Calculated properties

PET-OMat-S (machine-learned potential) gives ordered Ga1.5Al0.5O3 [Cm] (biaxially strained by -0.8% in the (001) plane) an energy relative to the unstrained structure of 1.455 meV atom⁻¹ and a mean in-plane stress σ∥ (positive = tensile) of -2.736 GPa.
DFT (LDA) predicts that GeCoSi [F-43m] has an E_f of -0.37 eV atom⁻¹.
DFT-r2SCAN gives ordered Hf0.5Zr0.5O2 [P-4m2] (biaxially strained by +1.5% in the (100) plane) a volume per atom of 11.4 Å³/atom.
SevenNet-l3i5+D3(BJ) (machine-learned potential) predicts that MgCd2HgS4 [Cm] has a volume per atom of 24.7 Å³/atom.
MACE-MPA-0 (machine-learned potential) gives In6NP3Sb2 [P3m1] an E_f of 0.00 eV atom⁻¹.
DFT-PBE gives ordered Sn0.5Ge0.5Sb2Se4 [P2/m] a density of states within about 0.4 eV of the Fermi energy of 0.442 states/eV per atom.
DFT-r2SCAN predicts that ordered In0.25Ga0.75N [P-6m2] (lattice fixed to that of InAl3N4) has an electron effective mass of 0.17 m_e.
DFT-PBE predicts that YAl3N4 [P3m1] has a calculated bandgap of 2.30 eV.
DFT-PBEsol predicts that Au3Al2GaS6 [Cm] has an E_f of -0.40 eV atom⁻¹.
DFT-PBEsol gives KScSn2O6 [P4/mmm] (lattice fixed to that of KYSn2O6) an average distance from each atom to its closest neighbor of 2.166 Å and an average distance from the Sc site to its 12 nearest neighbors of 2.667 Å.
PET-OMat-S (machine-learned potential) predicts that an atomically thin sheet of InS (indium(II) sulfide) (+1.5% equibiaxial in-plane strain) has a lowest Γ-point phonon frequency excluding acoustic modes (imaginary reported as negative) of 42.34 1/cm.
DFT-PBE predicts that a sheet of WHfTe4 has a density of states within about 0.2 eV of the Fermi energy of 0.744 states/eV per atom.
DFT-PBEsol gives white tin (elemental tin) (biaxially strained by -0.5% in the (110) plane) a strain perpendicular to the (110) plane of 0.385 %.
RPBE+D3 gives zinc-blende gallium monoarsenide a volume per atom of 23.6 Å³/atom. Measurements on it find a volume of 22.59 Å³/atom (diffraction).
DFT-r2SCAN predicts that Rh3Pb2Se2 [R-3m] has a density of states within about 0.2 eV of the Fermi energy of 0.432 states/eV per atom and a melting point of 1119 K. In the lab, it shows a melting point of 1121 K (powder, DTA peak in sealed silica ampoule).
DFT-PBE predicts that Cu2InAlO4 [C2/m] (-0.5% uniaxial strain along [100]) has an electron effective mass of 0.53 m_e.
DFT-r2SCAN gives WGeSiO6 [P2] a volume per atom of 15.9 Å³/atom.
DFT-PBEsol gives Nb2C [Pnma] (+1.6% uniaxial strain along [010], other dimensions held) a density of states within about 0.4 eV of the Fermi energy of 0.479 states/eV per atom, an energy relative to the unstrained structure of 4.255 meV atom⁻¹ and a σ (uniaxial, tension positive) of 6.570 GPa.
DFT-PBE predicts that ordered In0.375Ga0.375Al0.25As [P3m1] has a density ρ of 4.843 g/cm^3, an average distance from each atom to its closest neighbor of 2.531 Å, a unit-cell parameter a of 4.167 Å, a unit cell dimension c of 27.53 Å and an average distance from the As site to its 4 nearest neighbors of 2.563 Å.
DFT-PBE predicts that ordered Mg0.5Zn0.5O [P-4m2] (biaxially strained by +2% in the (001) plane) has a strain perpendicular to the (001) plane of -3.173 %.
DFT-PBEsol gives ordered Ba0.5Sr0.5ZrO3 [Pmm2] (-0.5% axial strain in the [010] direction) an electron effective mass of 0.60 m_e.
mBJ gives ordered LuIn0.5Ga0.5O3 [P-3m1] (lattice fixed to that of Sc2InGaO6) a harmonic mean of the directional hole effective masses of 1.624 m_e.
rev-vdW-DF2 gives alpha-tin(II) selenide (biaxially strained by -0.8% in the (100) plane) (remark: without LO-TO splitting) a highest Γ-point phonon frequency of 177 1/cm.
PBE0 gives GeSi3 [P3m1] a calculated lowest direct band-gap energy E_dir of 1.961 eV.